DFT results

monoclinic AgCuZn4 (C2/m), (100) plane strained biaxially by -3% / HSE (remark: doubtful: it relaxed to a cell whose proportions differ from the given one's by over 8%) / volume 14 Å³ per atom
tetragonal Ba2NiN2 (I4/mmm) / PET-OMat-S (machine-learned potential) / volume 22 Å³ per atom
W4PtGaS8 (F-43m) / r²SCAN / volume 18 Å³ per atom
Ca4FeNi2C5 (C2/m), -1.5% biaxial strain in the (001) plane / GGA-PBEsol (remark: not the ground state) / volume 15 Å³ per atom
beta-gallium sesquioxide / GFN1-xTB (tight binding) / volume 11 Å³ per atom [measured: volume = 10.44 Å³/atom (273 K, diffraction)]
tetragonal ZnMnAsO (P4/nmm), magnetic configuration: parallel / SOGGA / volume 17 Å³ per atom
cubic LaPd3B (Pm-3m) / LDA+U / volume 16 Å³ per atom [measured: volume = 15.13 Å³/atom (diffraction)]
orthorhombic Fe2PdNi5 (Pbam), (001) plane strained biaxially by -1% / GGA-PBEsol / volume 11 Å³ per atom